compound, space group, case, functional, result, experimental value
La₂GaTe, #166, -, r2SCAN, unit-cell parameter a 4.379 Å; length of lattice vector c 23.85 Å; density 5.975 g/cm3; average nearest-neighbor distance 3.189 Å, -
CoNiInSb, #51, biaxially strained by -3% in the (100) plane, PBEsol, unit-cell parameter a 5.206 Å; lattice parameter b 3.830 Å; length of lattice vector c 6.591 Å; density 8.949 g/cm3; average nearest-neighbor distance 2.537 Å; smallest first-neighbour distance of nickel 2.586 Å, -
Ag3AlF8, C222, -1% uniaxial strain along [100], r2SCAN, unit-cell parameter a 5.508 Å; lattice parameter b 10.63 Å; length of lattice vector c 6.282 Å; density 4.539 g/cm3; average nearest-neighbor distance 1.946 Å; smallest first-neighbour distance of fluorine 1.789 Å, -
In₃Ga₂P₂Sb₃, #160, -, r2SCAN, unit-cell parameter a 4.331 Å; length of lattice vector c 53.41 Å; density 5.230 g/cm3; average nearest-neighbor distance 2.613 Å, -
NbPt2Se4Te2, Cm, -1% uniaxial strain along [010], r2SCAN+rVV10, unit-cell parameter a 19.16 Å; lattice parameter b 3.667 Å; length of lattice vector c 6.088 Å; density 8.185 g/cm3; average nearest-neighbor distance 2.548 Å; smallest first-neighbour distance of selenium 2.445 Å, -
CuNi₂AuIn₂, #65, uniaxially strained by +3% along [001], r2SCAN, unit-cell parameter a 5.263 Å; lattice parameter b 8.761 Å; length of lattice vector c 4.513 Å; density 9.696 g/cm3; average nearest-neighbor distance 2.598 Å; smallest first-neighbour distance of gold 2.555 Å, -
Co₂AlSi₂, #164, biaxially strained by -2% in the (0001) plane, r2SCAN, unit-cell parameter a 3.813 Å; length of lattice vector c 4.635 Å; density 5.718 g/cm3; average nearest-neighbor distance 2.271 Å; smallest first-neighbour distance of aluminum 2.330 Å; distance from aluminum to the furthest atom in its first coordination sphere 2.330 Å, -
CaNi2AlGa, I-4m2, -, r2SCAN, unit-cell parameter a 4.022 Å; length of lattice vector c 10.15 Å; density 5.140 g/cm3; average nearest-neighbor distance 2.528 Å, -
Ca₂Al₃Ga₅, #38, biaxially strained by +2% in the (010) plane, r2SCAN, unit-cell parameter a 6.296 Å; lattice parameter b 6.083 Å; length of lattice vector c 10.95 Å; density 4.038 g/cm3; average nearest-neighbor distance 2.729 Å; smallest first-neighbour distance of gallium 2.526 Å, -
Zr2Cr2CN3, Imm2, spins ferromagnetic, PBEsol, unit-cell parameter a 2.984 Å; lattice parameter b 11.32 Å; length of lattice vector c 4.899 Å; density 6.830 g/cm3; average nearest-neighbor distance 2.012 Å, -
RbPrSe₂, #166, biaxially strained by +2.4% in the (101̄0) plane, PBEsol, unit-cell parameter a 4.280 Å; length of lattice vector c 24.13 Å; density 4.906 g/cm3; average nearest-neighbor distance 3.073 Å; smallest first-neighbour distance of rubidium 3.475 Å; distance from rubidium to the furthest atom in its first coordination sphere 3.491 Å, "unstrained RbPrSe2 (R-3m): a = 4.352, c = 23.655 Å (153 K, X-ray diffraction)"
RbMgAgTe₂, #119, -, PBEsol, unit-cell parameter a 4.479 Å; length of lattice vector c 15.31 Å; density 5.115 g/cm3; average nearest-neighbor distance 3.027 Å, -
Fe₅GaAl₂, #139, -, PBEsol, unit-cell parameter a 5.638 Å; length of lattice vector c 5.642 Å; density 7.462 g/cm3; average nearest-neighbor distance 2.442 Å, -
SbSeI, #62, biaxially strained by +2.25% in the (001) plane, r2SCAN+D3(BJ), unit-cell parameter a 9.035 Å; lattice parameter b 4.232 Å; length of lattice vector c 10.32 Å; density 5.513 g/cm3; average nearest-neighbor distance 2.787 Å; smallest first-neighbour distance of selenium 2.612 Å, "SbSeI (Pnma): a = 8.708, b = 4.131, c = 10.422 Å (on the paper's own axes); unstrained SbSeI (Pnma): density 5.88 g/cm³ (298 K, X-ray)"
C₅H₄N₂O₃Se₂, #2, under 1.5 GPa, HSE06+D3, unit-cell parameter a 5.850 Å; lattice parameter b 7.361 Å; length of lattice vector c 8.993 Å; density 2.801 g/cm3; average nearest-neighbor distance 1.247 Å; smallest first-neighbour distance of carbon 1.213 Å, -
NbI₅, #2, under 4 GPa, r2SCAN+D3(BJ), unit-cell parameter a 6.648 Å; lattice parameter b 7.235 Å; length of lattice vector c 9.853 Å; density 6.131 g/cm3; average nearest-neighbor distance 2.688 Å; smallest first-neighbour distance of niobium 2.622 Å, "NbI5 (P-1): a = 7.591, b = 10.322, c = 6.977 Å (X-ray diffraction, on the paper's own axes); NbI5 (monoclinic, P21/c) at ambient pressure: density 5.32 g/cm³ (298 K)"